Task: estimate the PBE+D3(BJ) result for Cd2HgBr3I3 (I-4m2) (at 2 GPa).
Answer: change in cell volume -7.745 %

Task: estimate the PBE result for Al5GaAs4Sb2 (P1) (+1% biaxial strain in the (100) plane) (remark: doubtful).
Answer: directionally averaged hole effective mass (harmonic mean) 0.161 m_0

Task: estimate the PBEsol result for tetragonal SnSi11 (P-4m2) (+3% biaxial strain in the (001) plane).
Answer: unit cell dimension a 4.023 Å, unit-cell parameter c 16.15 Å, density 2.717 g cm⁻³, ⟨dNN⟩ 2.407 Å, shortest Si–neighbor distance in the first coordination shell 2.389 Å and maximum first-shell bond length around silicon 2.555 Å

Q: What does PBEsol give for monoclinic Hf3Si5C4Ge4 (Pm)?
A: The heat of formation is -0.03 eV per atom.

Task: estimate the EAM (force field) result for Fe5Ni2 (C2/m) (-2.4% biaxial strain in the (001) plane).
Answer: E_strained − E_unstrained 15.22 meV per atom and mean biaxial stress (tension positive) -9.504 GPa

Task: estimate the PBE result for orthorhombic Bi2AuAg (Immm).
Answer: heat of formation 0.07 eV per atom

Q: What does PET-MAD-S 1.6 (machine-learned potential) give for tetragonal TiZrPb2O6 (I4mm)?
A: The mean atomic volume is 13.6 Å^3/atom.

Task: estimate the MACE-MPA-0+D3(BJ) (machine-learned potential) result for monoclinic MgAg2GeS4 (C2).
Answer: mean atomic volume 22.0 Å^3/atom

Task: estimate the EAM (force field) result for Co2PdNi4 (R-3m) (+1.2% biaxial strain in the (0001) plane).
Answer: mean atomic volume 11.9 Å^3/atom

Task: estimate the PBE result for monoclinic CrMo6WN8 (Pm) (remark: doubtful: it includes the strain energy of another functional's geometry).
Answer: heat of formation -0.36 eV per atom

In the lab, GeS (Pnma) shows a smallest direct gap of 1.6 eV (single crystal, room-temperature absorption).
Q: What does B3LYP give for orthorhombic GeS (Pnma)?
A: The calculated smallest direct gap is 2.395 eV.

Task: estimate the r2SCAN result for tetragonal ordered Al0.5In0.5P (P4/mmm) (remark: doubtful).
Answer: average vF 5.386 10⁵ m/s

Task: estimate the PBEsol result for Y2Re4SiGeC2 (Amm2) (-2.4% biaxial strain in the (001) plane).
Answer: E_strained − E_unstrained 19.64 meV per atom and mean biaxial stress (tension positive) -8.112 GPa

Task: estimate the optB88-vdW result for hexagonal MoWS2Se2 (P-6m2).
Answer: me* 0.45 m_0

Q: What does r2SCAN give for SnSi3C4 (P-43m) (+1.6% uniaxial strain along [111], other dimensions held)?
A: The εs is 11.1.

Task: estimate the HSE06@PBE result for MgCdZnSe3 (P3m1) (on the lattice of MgCdZnS3).
Answer: calculated bandgap 2.46 eV

Task: estimate the PBEsol result for rhombohedral SnCdSeTe (R3m).
Answer: heat of formation -0.35 eV per atom

Q: What does PET-OMAD-S (machine-learned potential) give for tetragonal ScBN2 (P4/mmm)?
A: The mean atomic volume is 9.1 Å^3/atom.

Q: What does PBE give for cubic Co4YLu (F-43m) (-2% uniaxial strain along [110])?
A: The magnetic moment per atom is 0.62 Bohr magnetons per atom.

Experimentally, BN (hexagonal (h-BN), P63/mmc) has a smallest direct gap of 6.45 eV (film, doped, 300 K, photocurrent excitation spectroscopy).
Q: What does GFN1-xTB (tight binding) give for hexagonal BN (P-6m2)?
A: The calculated smallest direct gap is 3.972 eV.

Task: estimate the r²SCAN+rVV10 result for a two-dimensional structure of ordered Hg0.5Zn0.5Cl2 (+3% uniaxial strain in its plane, at right angles to a shortest lattice vector).
Answer: ionization potential 7.99 eV

Q: What does SevenNet-l3i5 (machine-learned potential) give for monoclinic Hf2CaBaO6 (Pm) (remark: without LO-TO splitting)?
A: The ω_max(Γ) is 785 1/cm.

Q: What does PBEsol give for monoclinic Zn6S2Se3Te (Cm) (-3.6% uniaxial strain along [010]) (remark: doubtful)?
A: The directionally averaged hole effective mass (harmonic mean) is 0.443 m_0.

Q: What does PBEsol give for a two-dimensional structure of Sn2TaHfS8?
A: The work function φ is 5.71 eV.